Task: estimate the PET-OMat-S (machine-learned potential) result for SrS3 (strontium trisulfide) (No. 41).
Answer: V/N 25.8 Å³/atom

Q: What does MACE-MPA-0 (machine-learned potential) give for Sc8CdAg3 (C2/m)?
A: The V/N is 22.6 Å³/atom.

Task: estimate the GGA-PBEsol result for orthorhombic cesium lead bromide.
Answer: V/N 36.7 Å³/atom
As measured, it has a volume of 39.66 Å³/atom (293 K, diffraction).

Task: estimate the MACE-MPA-0+D3(BJ) (machine-learned potential) result for Lu5SbTeO12 (No. 1).
Answer: V/N 12.9 Å³/atom

Q: What does r2SCAN+rVV10 give for Co3NiSe4S4 (No. 12)?
A: The V/N is 16.4 Å³/atom.

Task: estimate the MACE-MPA-0 (machine-learned potential) result for KLaNb2O6 (No. 121).
Answer: V/N 13.3 Å³/atom

Q: What does r²SCAN give for Mn2ZrGe2 (I4/mmm)?
A: The V/N is 15.6 Å³/atom.

Q: What does r2SCAN+SOC give for Ti4Rh2Pt2CuAg3Al4 (I-42m)?
A: The V/N is 15.1 Å³/atom.

Q: What does r2SCAN-L give for Mg3HfTi2Pd6 (No. 65)?
A: The V/N is 16.6 Å³/atom.

Q: What does r²SCAN give for Y2O2Se (yttrium oxyselenide) (No. 139)?
A: The V/N is 17.6 Å³/atom.

Q: What does r²SCAN give for half-Heusler TiNiGe (No. 216)?
A: The V/N is 14.8 Å³/atom.

Q: What does r²SCAN give for Fe5Co6Al (No. 71)?
A: The V/N is 11.5 Å³/atom.

Task: estimate the HSE result for teepleite (Na2H4BO4Cl).
Answer: V/N 10.6 Å³/atom
Measurements on it find a volume of 10.64 Å³/atom (diffraction).

Q: What does GGA-PBEsol give for Mg6Ga2N (Fm-3m)?
A: The V/N is 17.5 Å³/atom.

Q: What does PET-OMAD-S (machine-learned potential) give for BaSrAg2Zn2 (No. 164)?
A: The V/N is 26.3 Å³/atom.

Q: What does GGA-PBEsol give for InGaSb2 (P3m1)?
A: The V/N is 31.6 Å³/atom.

Task: estimate the r²SCAN result for NbPd8 (No. 139).
Answer: V/N 15.1 Å³/atom

Q: What does PET-OMat-S (machine-learned potential) give for Fe3Ni2Pd3 (Cmmm)?
A: The V/N is 13.0 Å³/atom.

Q: What does r²SCAN give for In4PSb3 (No. 8)?
A: The V/N is 32.8 Å³/atom.

Q: What does r2SCAN+D3(BJ) give for γ′-GaSe (R-3m)?
A: The V/N is 24.6 Å³/atom.
Experimentally, GaSe (P63/mmc) has a volume of 24.13 Å³/atom (diffraction).

Task: estimate the r²SCAN result for Sr2PdGe2 (No. 12).
Answer: V/N 25.9 Å³/atom

Q: What does DFT-LDA give for Ca6SbP5 (No. 157)?
A: The V/N is 23.9 Å³/atom.

Task: estimate the r2SCAN+rVV10 result for Lu8O8H7F (R3m).
Answer: V/N 11.7 Å³/atom

Task: estimate the GGA-PBEsol result for TlSe-type InGaSe2 (No. 140).
Answer: V/N 24.8 Å³/atom